With GFN1-xTB (tight binding), we obtain for B2NP in No. 115 a me* of 0.63 m_0. With AM05, we obtain for NiNb in No. 11 a DOS within ~0.2 eV of EF of 1.081 states/eV per atom and a mean Fermi velocity ⟨vF⟩ of 2.990 10⁵ m/s. Calculations on CoNiGeSi3 in No. 160 with vdW-DF-C09 yield a cell volume per atom of 14 Å³ per atom. Calculations on WPdPt in Cmcm (on the lattice of WPdNi) with DFT (r2SCAN) (remark: without LO-TO splitting) yield a highest-frequency Γ mode without LO–TO splitting of 296 cm⁻¹. With r2SCANh, we obtain for Ag2CdSnS2Se2 in Fmm2 a cell volume per atom of 26 Å³ per atom. Calculations on AgZn2GaTe4 in I-42m with hybrid DFT (HSE06) yield a computed minimum vertical band gap of 1.652 eV. Calculations on Na2Be2SbAs in No. 187 (1 + 1 superlattice) with DFT-LDA (remark: doubtful) yield an average high-frequency dielectric constant of 9.675 and a zero-frequency electronic refractive index (directional average) of 3.111. With hybrid DFT (HSE06), we obtain for Zn3V2O8 in P-1 a lowest zone-centre optic mode frequency (negative when imaginary) of 73.08 cm⁻¹. With r2SCAN+SOC, we obtain for RhTeS2 in No. 12 (+2.4% biaxial strain in the (001) plane) a cell volume per atom of 22 Å³ per atom. Calculations on V4InSiC2 in No. 187 with DFT (r2SCAN) yield a room-temperature resistivity of 34 μΩ cm. Calculations on VFe4Pd in No. 216 (on the lattice of NbFe4Pd) with DFT (PBEsol) (remark: doubtful) yield a net spin moment of 1.0 μB/atom. With DFT (r2SCAN), we obtain for BeCu2I4 in I-42m a cell volume per atom of 30 Å³ per atom. Calculations on Mg3BN3 in No. 123 (-0.8% biaxial strain in the (001) plane) with optB88-vdW yield a cell volume per atom of 11 Å³ per atom. Experiment gives unstrained Mg3BN3 (P63/mmc) a volume of 12.46 Å³/atom (diffraction). With DFT (r2SCAN), we obtain for Hg4ZnSe2Te3 in No. 160 (-2% biaxial strain in the (11-20) plane) a lowest zone-centre optic mode frequency (negative when imaginary) of 14.36 cm⁻¹. Calculations on HfTiC in Fmmm with hybrid DFT (HSE06) yield a heat of formation of -0.2 eV per atom. Calculations on BaRhAl4Si2 in No. 123 with HSE12s yield a computed band gap of 0.0 eV. With SCAN+rVV10, we obtain for Ni3Ga2Al in P-3m1 a DOS within ~0.2 eV of EF of 0.413 states/eV per atom. With BEEF-vdW, we obtain for SnI2 in No. 12 a computed minimum vertical band gap of 1.980 eV. Measurements on SnI2 (layered 2H-PbI2 type (1T) monolayer, P-3m1) find a band gap of 2.94 eV (monolayer, film, scanning tunnelling spectroscopy). With DFT (PBEsol), we obtain for Ti3MoC2N2 in No. 65 a room-temperature resistivity of 27 μΩ cm. With DFT (PBEsol), we obtain for Ba2Y2Ag2S2Te3Se in No. 8 (remark: doubtful) a total (electronic + ionic) dielectric constant of 17. With WC, we obtain for ScIrGa5 in No. 123 a DOS within ~0.2 eV of EF of 0.315 states/eV per atom. Calculations on Mn5SbTe2 in No. 139 with DFT-LDA (remark: doubtful: it includes the strain energy of another functional's geometry) yield a heat of formation of 0.2 eV per atom. With MGGAC, we obtain for MgSnN2 in No. 160 (remark: doubtful: the gap is so narrow that the bands may be inverted) a me* of 0.09 m_0. Calculations on Ga3AlP3N in No. 25 with DFT (r2SCAN) yield an average bond length from P to its 4 closest atoms of 2.335 Å. Calculations on La2Mn2O3Te2 in No. 139 (-2.4% biaxial strain in the (100) plane) with DFT (PBEsol) yield a cell volume per atom of 18 Å³ per atom. With vdW-DF3-opt2, we obtain for BaInAl in No. 139 a c33 of 55.22 GPa, a c44 of 15.46 GPa, a Poisson's ratio from the Hill-averaged bulk and shear moduli of 0.234, a polycrystalline longitudinal sound velocity of 3.262 km s⁻¹, a polycrystalline shear wave velocity of 1.922 km s⁻¹ and a Debye temperature derived from elastic moduli of 201.8 K. Calculations on Pd2P in No. 225 (on the lattice of Cu2P) with hybrid DFT (HSE06) yield a DOS within ~0.2 eV of EF of 0.474 states/eV per atom and a mean Fermi velocity ⟨vF⟩ of 8.068 10⁵ m/s. With BEEF-vdW, we obtain for W2CoPt in No. 25 a DOS within ~0.2 eV of EF of 0.625 states/eV per atom and a mean Fermi velocity ⟨vF⟩ of 4.231 10⁵ m/s. With vdW-DF-cx, we obtain for ScZrNi2 in No. 38 a DOS within ~0.2 eV of EF of 0.722 states/eV per atom and a mean Fermi velocity ⟨vF⟩ of 3.176 10⁵ m/s. Calculations on MgHfIrZn in No. 216 (on the lattice of MgTiIrZn) with r2SCAN+rVV10 yield a DOS within ~0.2 eV of EF of 0.487 states/eV per atom and a mean Fermi velocity ⟨vF⟩ of 5.257 10⁵ m/s. With DFT (PBEsol), we obtain for AgGa2AsTe2 in No. 119 a highest phonon frequency at q = 0 for the cell used in the calculation of 243.1 cm⁻¹. With M06-SX, we obtain for InAlPSb in P-4m2 a computed minimum vertical band gap of 0.887 eV.